First-principles data

| Crystal | Symmetry | System | Functional | Result | measured |
|---|---|---|---|---|---|
| InAuO | Cmme | - | DFT (PBE) | volume 21.6 Å³ per atom | - |
| β-HgS | - | - | DFT (r2SCAN) | volume 26.2 Å³ per atom | volume 25.05 Å³/atom (diffraction) |
| hexagonal Laves phase ZrOs<sub>2</sub> | - | pressure: 4.5 GPa | LDA (VWN) | density of states within about 0.4 eV of the Fermi level 0.904 states/eV per atom | - |
| ordered InP<sub>0.5</sub>As<sub>0.5</sub> | P-4m2 | - | DFT (PBEsol) | lowest optical phonon at the zone centre (negative if imaginary) 63.56 cm⁻¹ | - |
| CdBi<sub>5</sub> | P-62m | pressure: 6 GPa | DFT (r2SCAN) | theoretical band gap 0.00 eV | - |
| TaW<sub>2</sub>N<sub>3</sub> | P-6m2 | biaxially strained by -2% in the (0001) plane | DFT (LDA) | volume 9.9 Å³ per atom | - |
| ZrPdCo<sub>2</sub>Si<sub>4</sub> | Pm | pressure: 8 GPa | DFT (PBE) | density of states within about 0.2 eV of the Fermi level 0.413 states/eV per atom | - |
| Pd<sub>2</sub>InSb | P4/mmm | - | PET-OMat-S (machine-learned potential) | formation energy -0.36 eV per atom | - |